[HISS] HfNi3 (Pmmn, no. 59): computed band gap = 0.00 eV
[HSE12] Ca2InIr2Sn3 (Cm, no. 8), neutral Sn antisite on the Ca site (next to 2 In, 3 Ir and 8 Sn), 32-atom simulation cell: density of states within about 0.4 eV of the Fermi level = 0.278 states/eV per atom
[DFT-r2SCAN] CuIr8 (I4/mmm, no. 139): density of states within about 0.2 eV of the Fermi level = 1.067 states/eV per atom
[DFT-r2SCAN] CaGe2Pt4 (P4_2/mnm, no. 136), neutral Ge self-interstitial, 28-atom simulation cell: density of states within about 0.4 eV of the Fermi level = 0.362 states/eV per atom
[r2SCAN+rVV10] MgPb3S6Sn2 (P3m1, no. 156), P at the S position (site 6 of 6), site fraction 1/18 (remark: doubtful: it includes the strain energy of another functional's geometry): substitution energy = 2.19 eV
[GAM] ordered Rb0.5Na0.5Mg0.5Cd0.5Bi (Pmm2, no. 25): shear modulus (Hill average) = 5.80 GPa, Young's modulus (Hill average) = 15.30 GPa, Poisson's ratio (Hill average) = 0.319, longitudinal speed of sound in a polycrystal = 2.114 km/s, transverse speed of sound in a polycrystal = 1.091 km/s, elastic Debye temperature = 108.5 K
[DFT-HSE06] Au2Ba (I4_1/amd, no. 141), (1 1 0) surface, d_slab = 7.8 Å: work function = 2.67 eV
[DFT-PBEsol] RuPt4Pd3 (I4/mmm), (100) surface, 3.9 Å film: surface energy = 2.26 J/m²
[PET-MAD-S 1.6 (machine-learned potential)] AlTi3V2 (Cmmm, no. 65) (remark: doubtful: it relaxed to a cell whose proportions differ from the given one's by over 8%): transverse speed of sound in a polycrystal = 2.838 km/s, elastic Debye temperature = 380.8 K
[DFT (LDA)] ordered Cd0.25Zn0.75O (I-42m, no. 121), Sb at the Cd position, site fraction 1/4: computed widest gap near the Fermi level = 0.635 eV, computed gap between filled and empty levels = 0.000 eV [observed: Cd0.25Zn0.75O (alloy, P63mc): band gap 2.46 eV (film, near-band-edge luminescence)]
[DFT-r2SCAN] In7AsSb6 (I-4m2), neutral Sb interstitial, 28-atom cell, from the pure elements: formation energy = 2.72 eV
[DFT (LDA)] Mo6NbTa5 (Immm, no. 71): density of states within about 0.4 eV of the Fermi level = 0.724 states/eV per atom